Computed values

Formula & Symmetry & Case & Theory & Average volume per atom [Å³/atom] & expt. \\
\hline
GeSi$_3$ & P-4m2, No. 115 & - & LDA & 20.2 & - \\
L21 Ni$_2$MnSn & - & - & SevenNet-l3i5 (machine-learned potential) & 13.8 & volume = 13.85 Å³/atom (diffraction) \\
Ga$_2$Al$_2$P$_3$As & Cm, No. 8 & ε_[001] = +0.5%, uniaxial & GGA-PBE & 21.6 & - \\
scandium monotelluride (ScTe) & P6$_3$/mmc, No. 194 & - & r²SCAN & 25.5 & volume = 24.71 Å³/atom (293 K, diffraction) \\
Pb$_6$SSe$_2$Te$_3$ & C2, No. 5 & - & SevenNet-l3i5 (machine-learned potential) & 32.2 & - \\
WMoTe$_4$ & P-6m2, No. 187 & - & rev-vdW-DF2 & 25.7 & - \\
WCr$_3$O$_8$ & Cmmm, No. 65 & +1.6% equibiaxial strain in (001) & GGA-PBEsol & 10.2 & - \\
MnPt$_3$O$_8$ & C2/m, No. 12 & +1.5% equibiaxial strain in (001) & MACE-MPA-0 (machine-learned potential) & 11.3 & - \\
WTi$_2$VO$_8$ & C2/m, No. 12 & -0.5% equibiaxial strain in (010) & GGA-PBE & 10.8 & - \\
CsLiZnF4 & P4/mmm & - & rVV10 & 16.4 & - \\
Fe2InO4 & R-3m & -1.5% biaxial strain in the (0001) plane & PET-OMat-S (machine-learned potential) & 12.3 & - \\
CaGa$_4$O$_7$ & C2/c, No. 15 & ε_[001] = -1%, uniaxial & GGA-PBE & 14.0 & unstrained CaGa4O7 (C2/c): volume = 13.36 Å³/atom (diffraction) \\
SnWO$_5$ & Pm, No. 6 & under 5 GPa pressure & PET-OMat-S (machine-learned potential) & 13.5 & - \\
Ta$_3$WS$_8$ & Imm2, No. 44 & - & LDA & 17.3 & - \\
hafnium titanate (HfTiO$_4$) & P2$_1$/m, No. 11 & ε_[010] = +2.4%, uniaxial & SevenNet-l3i5+D3(BJ) (machine-learned potential) & 10.9 & - \\
IrPt2 & Immm & - & GGA-PBE & 15.2 & - \\
ThCr2Si2-type LaCo$_2$P$_2$ & - & - & GGA-PBE & 16.0 & - \\
MoWS$_2$Se$_2$ & P-6m2, No. 187 & +1.5% equibiaxial strain in (0001) & PBE+D3(BJ) & 19.0 & - \\
TiSi$_7$C$_8$ & P3m1, No. 156 & - & r²SCAN & 10.7 & - \\
TiWO$_5$ & Pmn2$_1$, No. 31 & +1.2% equibiaxial strain in (001) & PET-OMAD-S (machine-learned potential) & 13.3 & - \\
CdZnO$_2$ & P3m1, No. 156 & +0.75% equibiaxial strain in (0001) & GGA-PBE & 14.6 & - \\
Hf2ZrTiN4 & P2/m & +2% biaxial strain in the (001) plane & LAK & 11.8 & - \\
Pb3Zr2TiO9 & Pm & -1.6% biaxial strain in the (010) plane & r²SCAN & 13.8 & - \\
Si2GeO6 & C2 & -0.75% uniaxial strain along [100] & GGA-PBE & 13.6 & - \\
CsVO$_2$ & Cmce, No. 64 & - & PBE+U & 21.6 & - \\
YCd$_3$Si$_2$ & P6/mmm, No. 191 & - & GGA-PBEsol & 20.9 & - \\
strontium disilicide (SrSi$_2$) & P4$_1$32, No. 213 & - & r²SCAN & 23.4 & volume = 23.26 Å³/atom (diffraction) \\
Ti$_2$ZrC$_3$ & I4/mmm, No. 139 & - & MACE-MPA-0 (machine-learned potential) & 11.4 & - \\
Al$_8$P$_2$As$_3$Sb$_3$ & P3m1, No. 156 & - & LDA & 24.2 & - \\
CdZnSe2 & P-4m2 & - & PET-OMAD-S (machine-learned potential) & 25.1 & - \\
2H-silver cobaltite & P6$_3$/mmc, No. 194 & +0.75% equibiaxial strain in (0001) & GGA-PBEsol & 10.8 & - \\
orthorhombic dicadmium stannate & - & - & SevenNet-l3i5 (machine-learned potential) & 13.3 & volume = 12.51 Å³/atom (diffraction) \\